Calculated properties

Within SCAN+rVV10, IO2F (space group Cc) is found to have a V/N of 15 Å3/atom.
When WS2 (R3m) at ambient pressure is measured, the volume is 17.74 Å³/atom (diffraction). rhombohedral WS2 (at 1.5 GPa) was studied in r2SCAN+D3(BJ), where its V/N equals 17 Å3/atom.
Mg2Zn3CdSe4Te2 (space group Cm) was studied in r2SCAN, where its V/N equals 27 Å3/atom.
RuAl2 (space group Fddd) was studied in revTPSS, where its V/N equals 14 Å3/atom.
VW2CN2 (space group C2) was studied in PET-OMAD-S (machine-learned potential), where its V/N equals 10 Å3/atom.
YZnSn2 (space group P4/nmm) (+0.5% biaxial strain in the (001) plane) was studied in HSE06, where its V/N equals 23 Å3/atom.
In experiments on BaAuSn3 (I4mm), the volume is 27.75 Å³/atom (293 K, diffraction). Within r2SCAN, BaAuSn3 (space group I4mm) is found to have a V/N of 29 Å3/atom.
Y2RuSi (space group Amm2) was studied in PBEsol, where its V/N equals 21 Å3/atom.
Within r2SCAN, SrMg2H6 (space group P4/mmm) (at 8 GPa) is found to have a V/N of 11 Å3/atom.
Zr2N (space group P4_2/mnm) was studied in PET-OMAD-S (machine-learned potential), where its V/N equals 16 Å3/atom.
CaLaRu2Sn2 (space group P4mm) was studied in LDA, where its V/N equals 23 Å3/atom.
Within LDA+U, MgCdSe2 (space group Cm) (at 1 GPa) is found to have a V/N of 26 Å3/atom.
Within LDA, Hf2CN (space group Pmmn) is found to have a V/N of 12 Å3/atom.
In experiments on ScAuSn (F-43m) at ambient pressure, the volume is 22.04 Å³/atom (diffraction). half-Heusler ScAuSn (space group F-43m) (at 4 GPa) was studied in r2SCAN, where its V/N equals 22 Å3/atom.
Ga5AlN6 (space group Cmmm) was studied in MS-B86bl, where its V/N equals 9 Å3/atom.
Within PET-OMat-S+D3(BJ) (machine-learned potential), Sc2GaAl3P6 (space group P31m) is found to have a V/N of 22 Å3/atom.
Within PBEsol, Ti3MoIr2 (space group Cmmm) (+0.5% biaxial strain in the (001) plane) is found to have a V/N of 15 Å3/atom.
Within LDA, Cu2CdSnSe2Te2 (space group Fmm2) is found to have a V/N of 26 Å3/atom.
Experimentally, NbSi2 (P6222) has a volume of 14.60 Å³/atom (diffraction). Within HSE06, NbSi2 (space group Cmcm) is found to have a V/N of 15 Å3/atom.
PbCd5Se6 (space group R3) was studied in optPBE-vdW, where its V/N equals 32 Å3/atom.
Sn2GeSi5 (space group Pm) was studied in PET-MAD-S 1.6 (machine-learned potential), where its V/N equals 24 Å3/atom.
CaSr3Zn2 (space group P4mm) was studied in optB88-vdW, where its V/N equals 35 Å3/atom.
Within r2SCAN, Cs3Au3P2 (space group R-3m) is found to have a V/N of 33 Å3/atom.
In the lab, unstrained CdS (P63mc) shows a volume of 25.12 Å³/atom (diffraction). wurtzite CdS (space group P63mc) (+3% biaxial strain in the (0001) plane) was studied in PBEsol+D3, where its V/N equals 25 Å3/atom.